Computed values

1. CoNi3Ge2 [P4mm]: LAK volume per atom 12.5 Å3/atom
2. FeMg6Ge2 [P-62m]: DFT (PBEsol) volume per atom 18.3 Å3/atom
3. K2PbCd2Te4 [C2/m], +1% uniaxial strain along [100]: SevenNet-l3i5 (machine-learned potential) volume per atom 37.5 Å3/atom
4. MoMn3Pd12 [P4/mmm], at 1.5 GPa: PET-OMat-S (machine-learned potential) volume per atom 15.0 Å3/atom
5. Ca2SiTe4 [Cmmm]: DFT (PBEsol) volume per atom 33.0 Å3/atom
6. In4Al3Sb2As5 [R3m], -0.8% biaxial strain in the (10-10) plane: PET-OMat-S (machine-learned potential) volume per atom 28.5 Å3/atom
7. CsY2TlSe4 [P-6m2]: DFT (PBEsol) volume per atom 29.5 Å3/atom
8. NiAs-type aluminum arsenide, +2% biaxial strain in the (0001) plane: AM05 volume per atom 18.5 Å3/atom [experiment: unstrained AlAs (F-43m): volume 22.67 Å³/atom (diffraction)]
9. Pd4In3Sn3 [P2/c]: DFT (r2SCAN) volume per atom 20.5 Å3/atom
10. BeHg4Se5 [I-4], -0.8% biaxial strain in the (100) plane: PET-OMat-S (machine-learned potential) volume per atom 27.2 Å3/atom
11. In2GeS [Pmm2]: DFT (PBEsol) volume per atom 27.4 Å3/atom
12. In5P2Bi2Sb [C2], +0.75% biaxial strain in the (001) plane: DFT (PBEsol) volume per atom 31.6 Å3/atom
13. Al8Sn [I4/mmm]: PBEsol+D3(BJ) volume per atom 16.8 Å3/atom
14. Nb3WFe2 [P4/mmm], spins ferromagnetic: DFT (PBEsol) volume per atom 14.8 Å3/atom
15. Al6Si5 [R-3c], at 10 GPa: DFT (PBEsol) volume per atom 17.2 Å3/atom
16. Sc6Zn5In [Cmmm]: DFT (LDA) volume per atom 17.8 Å3/atom